First-principles data

Formula; Symmetry; System; Theory; Remark; Computed electronic band gap [eV]; observed
Hg2ZnS2Se; P3m1; (11-20) surface, 4.2 Å film; DFT-PBE; -; 1.56; -
Si5GeN8; Pm; -; DFT (LDA); -; 3.98; -
Si7C; -; isolated sheet; GFN1-xTB (tight binding); -; 0.00; -
Ga3P2As; Cmc21; -; DFT-PBE; -; 0.98; -
Bi5SbSeTe8; Cm; -; rev-vdW-DF2; doubtful: the gap is so narrow that the bands may be crossed or inverted; 0.06; -
GaAlN2 (gallium aluminum nitride); Pmn21; (100) surface, 7.9 Å slab; HSE06@PBE; -; 3.34; -
ferroelectric orthorhombic HfO2; -; (100) surface, 10.4 Å slab; HSE06@PBE; -; 6.00; bulk HfO2 (monoclinic, P21/c): band gap = 5.7 eV
B3 AlAs; -; (110) surface, 10.1 Å slab; HSE06@PBE; -; 1.44; bulk AlAs (cubic, F-43m): band gap = 2.16 eV (indirect)
3R-MoSSe; -; isolated sheet, 1-layer; HSEsol; -; 2.17; MoSSe (Janus 1H monolayer, P3m1): optical gap = 1.75 eV (monolayer, 77 K, photoluminescence)
TiO2-II; Pbcn; (100) surface, 4.6 Å film; revPBE; -; 3.12; TiO2 (Pbcn): band gap = 3.18 eV (powder, nanostructure, valence-loss EELS and UV-VIS diffuse reflectance)
B3P2Sb; P3m1; -; DFT (LDA); -; 0.33; -
MoSeTe; P-3m1; isolated sheet, thickness of 2 layers; HSE06@PBE; -; 1.05; -
HfGeO4; Cmmm; (100) surface, 9.8 Å slab; HSE06@PBE; -; 2.19; -
Sb2SSeTe; P21/m; isolated sheet, 1-layer; DFT-HSE06; -; 1.06; -
SrCaTi2O6 (strontium calcium titanium oxide); I-42m; (100) surface, 8.1 Å slab; DFT-PBE; -; 2.49; -
ScZnAlO4; R3m; -; DFT-PBE; -; 3.46; -
α-LiAlO2; R-3m; (11-20) surface, 8.4 Å slab; DFT-PBE; -; 3.55; -
β-MgCl2; P-3m1; isolated sheet, thickness of 4 layers; DFT (LDA); -; 5.29; bulk MgCl2 (R-3m): band gap = 9.2 eV
MoFe2B4; Immm; (001) surface, 12.5 Å film; DFT-r2SCAN; -; 0.00; -
InAl5N6 (indium aluminum nitride); Cm; -; HSE06@PBE; -; 3.75; -
thortveitite-type In2Si2O7; -; (110) surface, 15.4 Å slab; PW91; -; 2.44; -
Al4PSb2As; I-4; -; HSE06@PBE; -; 1.75; -
Mg8S6SeTe; Cm; -; SCAN; -; 2.45; -
BaSrF4 (barium strontium fluoride); R-3m; (11-20) surface, 6.4 Å slab; HSE06@PBE; -; 7.16; -
In2SeS; P3m1; -; DFT (LDA); -; 0.25; -
ZrSiO4; -; (001)-oriented slab, approximately 8 Å thick; HSE06@PBE; -; 6.24; -
Al3P2As; Imm2; (100) surface, 7.8 Å slab; HSE06@PBE; -; 2.05; -
Ag4WO4 (silver tungsten oxide); I4/mmm; (001) surface, 7.3 Å slab; DFT (LDA); -; 0.22; -
TiNbO4; I-4m2; (100) surface, 3.9 Å film; DFT (LDA); -; 0.00; -
Sn2Si2Ge3C; Cm; (010) surface, 3.9 Å slab; DFT-r2SCAN; -; 0.00; -
AlInB6N8; Cm; -; HSE06@PBE; -; 3.35; -
InGaAl2P4; R3m; (11-20) surface, 7.9 Å film; HSE06+D3(BJ); -; 2.06; -